First-principles data

SevenNet-0 (machine-learned potential) predicts that GdPtBi in P42/mmc has a mean atomic volume of 27 A^3/atom.
SevenNet-0 (machine-learned potential) predicts that CoV2 in Fm-3m has a lowest Γ-point phonon frequency excluding acoustic modes (imaginary reported as negative) of 151.5 cm-1.
PW91 predicts that MnFe3 in P4/mmm has a magnetic moment of 1.8 μB/atom.
PW91 predicts that Mg3As2 in Pn-3m has a mean atomic volume of 25 A^3/atom. In experiments on it, the volume is 22.70 Å³/atom (diffraction).